* CoPt₂Al (space group P3m1, #156), external pressure of 10 GPa: GGA-PBEsol atomic volume 13 Å3/atom
* δ-tungsten mononitride (space group P6̄m2, #187): GGA-PBE atomic volume 10 Å3/atom [experiment: volume = 10.23 Å³/atom (diffraction)]
* zincblende mercury selenide (space group F4̄3m, #216), external pressure of 0.5 GPa: GGA-PBE atomic volume 30 Å3/atom [experiment: HgSe (F-43m) at ambient pressure: volume = 27.98 Å³/atom (diffraction)]
* CdHg₅S₆ (space group Pm, #6), biaxial ε∥ = -0.75%, (001) plane: Stillinger-Weber (force field) atomic volume 25 Å3/atom
* NbCd₃ (space group Pm3̄m, #221): GGA-PBEsol atomic volume 19 Å3/atom [experiment: volume = 18.72 Å³/atom (diffraction)]
* Ta₃NbC₄ (space group Pmm2, #25): LDA atomic volume 11 Å3/atom
* SrCu₂O₂ (space group I4₁/amd, #141), biaxial ε∥ = +1.6%, (001) plane: MACE-MPA-0 (machine-learned potential) atomic volume 15 Å3/atom
* gallium antimonide: GGA-PBEsol atomic volume 29 Å3/atom
* alpha-cristobalite silica, biaxial ε∥ = +2.4%, (001) plane: PET-MAD-S 1.6+D3(BJ) (machine-learned potential) atomic volume 14 Å3/atom [experiment: unstrained SiO2 (P41212): volume = 14.11 Å³/atom (10 K, diffraction)]
* CrSSe (space group P3m1, #156), biaxial ε∥ = -0.5%, (0001) plane: rev-vdW-DF2 atomic volume 18 Å3/atom
* Ti₃Ta₂Al₁₁ (space group P4mm, #99), +1.2% axial strain in the [100] direction: GGA-PBEsol atomic volume 16 Å3/atom
* InGa₂N₃ (space group I4̄m2, #119), biaxial ε∥ = +2%, (001) plane: GGA-PBEsol atomic volume 13 Å3/atom
* Ba₂TiNbO₆ (space group P4/mmm, #123), biaxial ε∥ = +1%, (001) plane: GGA-PBE atomic volume 14 Å3/atom
* cubic barium zirconate, biaxial ε∥ = +0.8%, (110) plane: rigid-ion Morse (force field) atomic volume 15 Å3/atom [experiment: unstrained BaZrO3 (Pm-3m): volume = 14.73 Å³/atom (diffraction)]
* Cd₃S₂Se (space group P3̄m1, #164): GGA-PBEsol atomic volume 21 Å3/atom
* KGaCl2Br2 (space group C2/m): LDA atomic volume 25 Å3/atom